Calculated properties

Q: What does DFT-PBEsol give for Ba₂AgAuIn (Pmmn)?
A: The volume is 29.8 Å³ per atom.

Task: estimate the PET-OMAD-S (machine-learned potential) result for CuAgGa2Se4 (Fmm2).
Answer: volume 22.9 Å³ per atom

Task: estimate the MACE-MPA-0 (machine-learned potential) result for SnSiGe₂ (Pmc2₁).
Answer: volume 25.1 Å³ per atom

Q: What does PBEsol+D3(BJ) give for Cs₂N₃I (P4/mbm)?
A: The volume is 27.7 Å³ per atom.

Q: What does DFT-r2SCAN give for Ni2Co7 (Immm) (+2% biaxial strain in the (100) plane)?
A: The volume is 11.0 Å³ per atom.

Q: What does PET-OMat-S (machine-learned potential) give for ZrPdCuIn (F4̄3m)?
A: The volume is 17.4 Å³ per atom.

Q: What does DFT-r2SCAN give for TaTiRu2 (Pmma) (+0.5% biaxial strain in the (010) plane)?
A: The volume is 15.5 Å³ per atom.

Q: What does DFT-PBEsol give for Ba2LaNbO6 (C2/m) (+1.5% uniaxial strain along [010])?
A: The volume is 15.9 Å³ per atom.
In the lab, unstrained Ba2LaNbO6 (C2/m) shows a volume of 15.61 Å³/atom (300 K, diffraction).

Task: estimate the DFT-HSE06 result for In₃GaAl₂As₆ (Cm) (-1.2% (001) biaxial strain).
Answer: volume 25.1 Å³ per atom

Task: estimate the DFT-PBEsol result for Rh5Al3 (Cmmm) (+1% biaxial strain in the (010) plane).
Answer: volume 13.5 Å³ per atom

Q: What does PET-OMat-S (machine-learned potential) give for MgZnHg2SeTe3 (Amm2)?
A: The volume is 32.5 Å³ per atom.

Task: estimate the DFT-PBEsol result for La4Zn4InSn3 (Pm).
Answer: volume 24.5 Å³ per atom